Calculated properties

Task: estimate the r2SCAN+SOC result for the (100) Pt7Sn3 surface (C2/m) (15.2-Å-thick slab).
Answer: work function φ 4.49 eV

Q: What does HSE give for the (10-10) surface of Hf3Co2Zn3 (P-62m) (17.4 Å film)?
A: The work function φ is 3.82 eV.

Task: estimate the r2SCAN+rVV10 result for Hf3Co6B3Si2Ge (Fmm2).
Answer: DOS within ~0.4 eV of E_F 0.432 states/eV per atom and energy of mixing ΔE_mix (reference states: HfCo2BSi and HfCo2BGe, both in space group I4mm) 2.835 meV per atom

Q: What does r²SCAN give for VIr2Te6 (C2/m)?
A: The lattice parameter along the a axis is 20.06 angstrom, the b-axis length is 4.050 angstrom, the lattice parameter c is 5.551 angstrom, the calculated density is 8.847 g/cm³, the nearest-neighbor distance averaged over all atoms is 2.661 angstrom and the conventional unit cell angle β is 91.17 °.

Q: What does r²SCAN give for the (100) Sn4GeTe5 surface (I4) (14.7-Å-thick slab)?
A: The E_vac − E_CBM is 3.74 eV.

Q: What does GGA-PBEsol give for O-site N in CsRbSn2O3 (R-3m) (substitution level 1/12) (remark: doubtful)?
A: The total magnetization of the cell is 0.481 μB and the largest on-site spin moment is 0.172 μB.

As measured, Ag0.5Au0.5 (alloy, Fm-3m) has a formation enthalpy of -0.95 kcal/mol (solid solution).
Q: What does DFT-LDA give for AuAg (P-6m2) (remark: doubtful: it includes the strain energy of another functional's geometry)?
A: The formation energy per atom is -0.02 eV per atom.

Task: estimate the GGA-PBEsol result for MgZrPd2 (Cmcm).
Answer: mean atomic volume 17.5 Å³ per atom

Task: estimate the GGA-PBEsol result for Rh8Pt (I4/mmm).
Answer: elastic stiffness constant C33 463.8 GPa, elastic stiffness constant C44 201.6 GPa, Poisson's ratio (Voigt–Reuss–Hill average) 0.262, longitudinal sound velocity v_l (polycrystalline) 6.144 km/s, aggregate shear-wave velocity V_S 3.488 km/s and Debye characteristic temperature from elastic data 482.9 K

Task: estimate the r²SCAN result for a neutral native In interstitial in RuIn2 (P4/mmm) (In-rich limit, 24-atom supercell).
Answer: ΔE_f 1.82 eV

Task: estimate the PET-OMat-S (machine-learned potential) result for Nb-site Cu in anti-NiAs-type niobium nitride (substitution level 1/18).
Answer: energy of substitution 2.91 eV

Q: What does r²SCAN give for the (100) face of MnN (manganese mononitride) (I4/m) (11.1-Å-thick slab) (remark: doubtful)?
A: The magnetic moment per atom is 0.82 μ_B/atom.

Q: What does GGA-PBEsol give for the (100) Cd4ZnS4Se surface (Imm2) (8.1-Å-thick slab)?
A: The E_vac − E_CBM is 4.26 eV.

When ScFe4Al8 (I4/mmm) is measured, the ordered moment is 1.19 μB (single crystal, for Fe, 8 K, single-crystal neutron diffraction).
Task: estimate the HSE result for ScFe4Al8 (I4/mmm).
Answer: DOS within ~0.4 eV of E_F 0.336 states/eV per atom, spin polarization near E_F -26.83 % and largest on-site spin moment 2.488 μB

Q: What does r2SCAN+SOC give for Zr-site Ca in WC-type zirconium monotelluride (x_Ca = 12.5%)?
A: The DOS within ~0.4 eV of E_F is 0.542 states/eV per atom.

Task: estimate the GGA-PBEsol result for Pd-site Cd in TaPd (P4/nmm) (substitution level 1/16).
Answer: DOS within ~0.4 eV of E_F 0.675 states/eV per atom

Q: What does HSE give for the (100) Cs4RuO4 surface (I4/m) (12.8-Å-thick slab) (remark: not the ground state)?
A: The specific surface energy is 0.29 J m-2.

Q: What does HSE give for a neutral Nb-site vacancy (site 4 of 5) in Nb11W (Immm) (Nb-rich limit, 36-atom supercell) (remark: doubtful: it includes the strain energy of another functional's geometry)?
A: The ΔE_f is 3.00 eV.

Q: What does GGA-PBEsol give for IrPTe (P213)?
A: The bulk modulus K is 175 GPa.

Q: What does r²SCAN give for MnV5Co8Ga2 (Amm2)?
A: The mean atomic volume is 11.8 Å³ per atom.

Q: What does GGA-PBEsol give for FrZnAs (P-6m2)?
A: The elastic stiffness constant C44 is 13.04 GPa, the Poisson's ratio (Voigt–Reuss–Hill average) is 0.241, the longitudinal sound velocity v_l (polycrystalline) is 3.042 km/s, the aggregate shear-wave velocity V_S is 1.778 km/s and the Debye characteristic temperature from elastic data is 187.6 K.

Task: estimate the PET-OMAD-S (machine-learned potential) result for Cd3Zn2Te5 (Cm).
Answer: G_H 16.87 GPa, isotropic Young's modulus in the Voigt–Reuss–Hill (VRH) scheme 44.79 GPa, Poisson's ratio (Voigt–Reuss–Hill average) 0.327, longitudinal sound velocity v_l (polycrystalline) 3.362 km/s, aggregate shear-wave velocity V_S 1.704 km/s and Debye characteristic temperature from elastic data 179.8 K

Q: What does optB86b-vdW give for Hg substituting for Li in Li2Cu2TeO6 (C2/m) (1 in 8) (remark: doubtful: it includes the strain energy of another functional's geometry)?
A: The energy of substitution is 4.45 eV.

Q: What does r²SCAN give for a neutral native Ba interstitial in Ba3YFe2O9 (P-3m1) (30-atom supercell, referenced to the pure elements)?
A: The ΔE_f is 3.99 eV.

Task: estimate the HSE result for Cd2Ge2As3P (C2).
Answer: calculated band gap 0.76 eV

Task: estimate the HSE result for N-site S in Ba3FeN3 (P63/m) (substitution level 1/12).
Answer: total magnetization of the cell 0.988 μB

Q: What does GGA-PBEsol give for a neutral Ti vacancy in Hf3Ti2Ge3 (P63/mcm) (32-atom cell, from the pure elements)?
A: The ΔE_f is 2.77 eV.

Task: estimate the HSE result for Zr-site Ta (next to 3 S and 3 Se) in a sheet of Zr2TiS3Se3 (substitution level 1/6) (remark: doubtful).
Answer: work function φ 5.22 eV

Q: What does AM05 give for Al-site Cd (8-fold site) in CoNi2Cu3Al6 (Cmmm) (x_Cd = 8.33%)?
A: The DOS within ~0.4 eV of E_F is 0.341 states/eV per atom.

Q: What does HSE give for the (001) surface of ScIrO4 (P21/c) (7.0 Å film)?
A: The valence band maximum below the vacuum level is 6.43 eV.

Q: What does r²SCAN give for As-site W in Cu3AsS2Se2 (Fmm2) (substitution level 1/4)?
A: The DOS within ~0.4 eV of E_F is 0.247 states/eV per atom.

Task: estimate the WC result for a neutral Mg-site vacancy (site 5 of 5) in Mg14AgIn (P4/mmm) (32-atom supercell, referenced to the pure elements) (remark: doubtful: it includes the strain energy of another functional's geometry).
Answer: ΔE_f 0.91 eV